Calculations on Cd3ZnS4 (R3m) with r²SCAN yield a volume of 24 Å³ per atom.

With PBEsol, we obtain for C substituting for N (next to 4 Hf and 2 Zr) in Hf2Zr2NbN5 (I4mm) (1 in 25) (remark: doubtful: two programs disagree under PBEsol) a substitution energy of 1.6 eV.

With PBEsol+DMFT, we obtain for Fe3GaSi2 (P6/mmm) a largest lasting moment of a d shell in the paramagnet of 0.972 μB and a largest instantaneous moment of a d shell of 1.878 μB.

With r²SCAN, we obtain for Pd9NbHf2 (P4/mmm, tetragonal) a density of states within about 0.4 eV of the Fermi level of 0.729 states/eV per atom.

With r²SCAN, we obtain for the (110) surface of Cs3H2F (I4/mmm) (12.2 Å film) an electron affinity of 0.3 eV.

With HISS, we obtain for AuRb4Br3 (Cmmm, orthorhombic) a calculated widest gap near the Fermi level of 3.946 eV and a calculated gap between filled and empty levels of 3.946 eV.

Calculations on Ge substituting for B (site 1 of 2) in YAB (YAl3B4O12) (R32) (1 in 8) with LDA yield a calculated widest gap near the Fermi level of 2.394 eV and a calculated gap between filled and empty levels of 0.580 eV. In experiments on undoped YAl3B4O12 (R32), the optical gap is 7.5 eV (ultraviolet transmission cutoff).

Calculations on Cd2GeSiP4 (I-4, tetragonal) with LDA yield a mean electron mass of 0.23 electron masses.

Calculations on the (100) surface of Ni3Ge (Pmmn) (8.1 Å film) with r²SCAN yield a work function of 5.0 eV.

Calculations on Hf4ZrS8Te2 (P3m1) with rev-vdW-DF2 yield a density of states within about 0.4 eV of the Fermi level of 0.235 states/eV per atom.

Calculations on selenium-site sulfur (8-fold site) in Pd3Se2 (Cmcm, orthorhombic) (1 in 12) with r²SCAN yield a lattice constant a of 3.565 Å, a lattice constant b of 12.30 Å, a lattice constant c of 7.804 Å, a mean distance from the doped site to its 8 nearest neighbours of 2.665 Å and a change in volume per atom of -0.758 %.

With PBEsol, we obtain for a neutral B interstitial in CoAl3 (Cmcm) (24-atom cell) a density of states within about 0.4 eV of the Fermi level of 0.368 states/eV per atom.

With PBEsol, we obtain for indium-site germanium (site 1 of 6) in In6Ag4Au5 (Cm, monoclinic) (1 in 18) a substitution energy of 0.3 eV.

Calculations on IrRhZnSi (F-43m) with r2SCAN+D3(BJ)+SOC yield a volume of 13 Å³ per atom.

Calculations on the (010) facet of La6NO5 (C2/m, monoclinic) (16.3 Å film) with HSEsol yield a calculated band gap of 0.0 eV.

With HSE06, we obtain for antimony-site tellurium (site 5 of 6) in AlGa5Sb6 (Pm, monoclinic) (1 in 12) a calculated widest gap near the Fermi level of 0.530 eV and a calculated gap between filled and empty levels of 0.000 eV.

Calculations on AuLa2P2O (C2/m, monoclinic) with r²SCAN yield a lattice constant a of 15.46 Å, a lattice constant b of 4.282 Å, a lattice constant c of 10.10 Å, a density of 7.221 g/cm³, a mean distance to the nearest neighbour of 2.385 Å and a β of the conventional cell of 130.5 °. Experiment gives it a = 15.373, b = 4.274, c = 10.092 Å (single crystal, single-crystal X-ray diffraction, on the paper's own axes).

Calculations on YSc3GeBiTe2 (Pm, monoclinic) with PET-MAD-S 1.6 (machine-learned potential) yield a transverse speed of sound in a polycrystal of 2.559 km/s and an elastic Debye temperature of 284.4 K.

Calculations on the (100) facet of MgH2OCl2 (Pnma, orthorhombic) (4.4 Å film) with HSE06 yield a calculated band gap of 6.1 eV.

Calculations on CaGe4O9 (C2, monoclinic) with HSE06 yield a volume of 12 Å³ per atom.

Calculations on a neutral zirconium-on-tantalum antisite defect in Ta2ZrHfGe2 (I4mm, tetragonal) (30-atom cell) with r²SCAN yield a mean outward shift of the defect site's first shell of neighbours of 0.038 Å and a largest shift of a host atom of 0.058 Å.

Calculations on the (010) facet of ordered Cd0.5Zn0.5O (Cmc2_1, orthorhombic) (12.6 Å film) with r2SCAN+D3(BJ) yield an ionization potential of 5.5 eV.

Calculations on MoCu5 (R32) with HISS yield a net moment of 0.5 μB per atom.

With LDA, we obtain for the (110) surface of IrCoGe2 (P4/mmm) (4.1 Å film) a density of states within about 0.2 eV of the Fermi level of 1.019 states/eV per atom, a spin polarisation near the Fermi level of -42.01 % and a largest spin moment on one atom of 0.794 μB.